Ni3AsP2 (space group Cmc21), spin polarization neglected by r²SCAN => theoretical density 6.70 g cm⁻³, E_coh 4.31 eV atom⁻¹, N(EF) 0.48 per eV per atom
NiPtSi (space group P-62m) by r²SCAN => K0 229 GPa
thallium hexachlorostannate (space group Fm-3m) by HSEsol => formation energy from the elements -1.11 eV atom⁻¹
Hg4SO4 (space group C2/c) by r²SCAN => average volume per atom 19.2 A^3/atom
lanthanum copper oxyselenide (space group P4/nmm) by r²SCANh => average volume per atom 18.1 A^3/atom [observed: volume = 18.19 Å³/atom (diffraction)]
TbMgZn (space group P-62m) by GGA-PBE => theoretical density 5.98 g cm⁻³, formation energy with respect to competing phases -15 meV/atom, N(EF) 0.88 per eV per atom
LiCuO2 (space group R-3m) by HSE => highest magnetic moment on any atom 1.08 μ_B, volume magnetization μ0M 0.00 T, magnetic energy difference ΔE = E_other − EFM (lowest-energy other order) -5 meV per magnetic atom
ScIrF6 (space group Fm-3m) by r²SCAN => K0 112 GPa
LiBe2(BO3)Cl2 (space group C2) by r²SCAN+rVV10 => magnetization M 0.00 μB/atom
(N2S3)(AsF6)2 (space group P1) by r²SCAN+D3 => magnetization M 0.00 μB/atom
RbBe2F5 (space group P321) by r²SCAN0 => formation energy from the elements -3.52 eV atom⁻¹
Al3VO6 (space group P-1) by r²SCAN+U => formation energy from the elements -3.15 eV atom⁻¹
hexagonal potassium lithium sulphate by HSE => theoretical Eg^dir 7.27 eV, theoretical density 2.35 g cm⁻³, formation energy with respect to competing phases -12 meV/atom [observed: density = 2.393 g/cm³ (293 K)]
NbI4Cl (space group I4) by r²SCAN+rVV10 => magnetization M 0.00 μB/atom
FeNiSi2 (space group P1) by r²SCAN => formation energy from the elements -0.39 eV atom⁻¹
Sr2AlAsO6 (space group Fm-3m) by r²SCAN => formation energy from the elements -2.68 eV atom⁻¹
Cu7O8 (space group Fm-3m) by r²SCAN => formation energy from the elements -0.65 eV atom⁻¹
MnTa3N4 (space group P2/c) by r²SCAN => theoretical density 12.76 g cm⁻³, formation energy with respect to competing phases 155 meV/atom, E_coh 6.81 eV atom⁻¹, N(EF) 0.22 per eV per atom
RhGeO4 (space group I41md) by r²SCAN => formation energy from the elements -1.36 eV atom⁻¹
AlSb2Te2Cl4 (space group P-1) by r²SCAN+rVV10 => magnetization M 0.00 μB/atom
Cs7Au5O2 (space group Immm) by r²SCAN+rVV10 => theoretical density 6.77 g cm⁻³, formation energy with respect to competing phases 10 meV/atom, E_coh 2.85 eV atom⁻¹
ordered CoSb0.75As2.25 (space group R3) by GGA-PBE => formation energy from the elements -0.24 eV atom⁻¹
SrVO3 (space group I4/mcm) by r²SCAN+U => average volume per atom 11.5 A^3/atom [observed: SrVO3 (Pm-3m): volume = 11.35 Å³/atom (diffraction)]
Li3LuBi2 (space group I-42d) by r²SCAN => formation energy with respect to competing phases 63 meV/atom
NaInZr2O6 (space group R-3) by r²SCAN+rVV10 => average volume per atom 14.6 A^3/atom
Li2NiAlO4 (space group P2/m) by r²SCAN+U => theoretical density 4.14 g cm⁻³, formation energy with respect to competing phases 13 meV/atom
calcite-type chromium orthoborate by r²SCAN+rVV10 => theoretical density 4.29 g cm⁻³, formation energy with respect to competing phases -40 meV/atom, E_coh 6.29 eV atom⁻¹
RbPaS3 (space group C2/m) by r²SCAN => theoretical density 4.51 g cm⁻³, formation energy with respect to competing phases 70 meV/atom, E_coh 4.92 eV atom⁻¹
TlAcTe2 (space group R-3m) by optB88-vdW => theoretical density 7.07 g cm⁻³
Cs3SbBr6 (space group Fm-3m) by r²SCAN+rVV10 => magnetization M 0.00 μB/atom
Al3PSe3 (space group Pc) by HSE => magnetization M 0.00 μB/atom
BeWN2 (space group Pbca) by r²SCANh => magnetization M 0.00 μB/atom